Calculated properties

1. 3R-WS2 (R3m), +3.6% uniaxial strain along [11-20]: rev-vdW-DF2 calculated energy band gap 0.89 eV [experiment: unstrained WS2 (3R, R3m): optical gap = 2.07 eV]
2. TlRbGeCl5Br (Imm2, no. 44): MVS calculated energy band gap 2.60 eV
3. V2ZnO6 (Amm2, no. 38), +2% biaxial strain in the (001) plane, other dimensions held: LDA+U calculated energy band gap 2.09 eV [experiment: unstrained V2ZnO6 (C2/m): band gap = 2.09 eV (powder, diffuse reflectance)]
4. PdCaN (P4/mmm, no. 123): PBEsol+DMFT calculated energy band gap 0.00 eV
5. BeZn3SSe3 (P3m1): DFT (PBEsol) calculated energy band gap 1.77 eV
6. chalcopyrite MgSiAs2 (I-42d, no. 122), +1.6% biaxial strain in the (100) plane: DD-r2SCANH calculated energy band gap 2.04 eV [experiment: unstrained MgSiAs2 (I-42d): band gap = 1.83 eV]
7. cubic MgO2: HSE06 hybrid DFT calculated energy band gap 6.24 eV [experiment: MgO2 (Pa-3): optical gap = 4.41 eV (nanostructure, UV-Vis absorption)]
8. Hf3PtS3Se5 (P3m1), +2% biaxial strain in the (0001) plane: DFT-LDA calculated energy band gap 0.27 eV
9. Co2NbTaSi2 (P-4m2, no. 115), -1.5% biaxial strain in the (001) plane: HSE06 hybrid DFT (remark: doubtful: the step to a band edge, which was taken from another method's bands, may not hold here) calculated energy band gap 1.68 eV
10. YC2 (P6/mmm, no. 191), on the lattice of YB2: DFT-LDA calculated energy band gap 0.00 eV [experiment: unstrained YC2 (I4/mmm): band gap = 0 eV (a metal, no gap)]
11. hexagonal CrSi2, +3% uniaxial strain along [11-20]: DFT-LDA calculated energy band gap 0.28 eV [experiment: unstrained CrSi2 (P6222): band gap = 0.35 eV]
12. MgCaSeS (Amm2, no. 38), -3.6% uniaxial strain along [010]: LDA (VWN) calculated energy band gap 2.37 eV
13. Zn2ScLa (P4/mmm, no. 123): DFT (PBEsol) calculated energy band gap 0.00 eV
14. PbCdRhIr (F-43m, no. 216), on the lattice of IrRhCdGa: HSE06 hybrid DFT calculated energy band gap 0.00 eV
15. Mg2SrSi2O7 (Imm2, no. 44): HSE06 hybrid DFT calculated energy band gap 5.60 eV
16. ilmenite-type NiMnO3 (R-3, no. 148), -3% biaxial strain in the (0001) plane, other dimensions held: r2SCAN meta-GGA calculated energy band gap 1.78 eV [experiment: NiMnO3 (rhombohedral, R-3): band gap = 2.2 eV (nanostructure, UV-visible absorption)]
17. RbS3Br (R3m, no. 160): LAK calculated energy band gap 1.98 eV
18. Ag2KSbSe3S (Cm, no. 8): r2SCANh calculated energy band gap 1.23 eV
19. NbBaSbO6 (Cm, no. 8): HSE06 hybrid DFT calculated energy band gap 4.66 eV
20. Cs2POF5 (I4mm): HSE06 hybrid DFT calculated energy band gap 6.35 eV
21. Bi2Te2Se (P2_1/m, no. 11): HSE06 hybrid DFT calculated energy band gap 0.78 eV [experiment: Bi2Te2Se (R-3m): band gap = 0.29 eV (maximum of Bi2Te3-Bi2Se3 alloy series, near this composition)]
22. MgSiO3 post-perovskite (Cmcm, no. 63), +2% uniaxial strain along [010], other dimensions held: SCAN+rVV10 calculated energy band gap 5.77 eV [experiment: unstrained MgSiO3 (enstatite, Pbca): band gap = 8.8 eV (300 K, normal-incidence specular reflectance)]
23. Nb2TiZrN2 (Pm, no. 6): WC calculated energy band gap 0.00 eV
24. GaPdZrMg (F-43m, no. 216): OFR2 calculated energy band gap 0.00 eV
25. PtSn2S3Se3 (P3m1, no. 156), +2.4% uniaxial strain along [0001]: HISS calculated energy band gap 1.21 eV
26. GaAl3N4 (P3m1), +2.4% uniaxial strain along [0001]: TASK calculated energy band gap 4.47 eV [experiment: GaAl3N4 (alloy, P63mc): band gap = 5.2 eV (film, doped, 295 K, photoluminescence)]
27. β-Sn, +3% uniaxial strain along [110], other dimensions held: HSE06 hybrid DFT calculated energy band gap 0.00 eV [experiment: unstrained Sn (I41/amd): band gap = 0 eV (a metal, no gap)]
28. Sr2AsBr (R-3m, no. 166), +1.2% biaxial strain in the (0001) plane: r2SCAN meta-GGA calculated energy band gap 1.83 eV
29. Ti4C2PS (P-6m2): HSE06 hybrid DFT calculated energy band gap 0.00 eV
30. Ag2SiS3 (P2_1/c, no. 14): HSE06 hybrid DFT calculated energy band gap 2.59 eV
31. CuNiTe (F-43m, no. 216): TM calculated energy band gap 0.00 eV
32. Cs2CaCl2I2 (I4/mmm), +1.5% uniaxial strain along [100]: B3PW91 calculated energy band gap 5.78 eV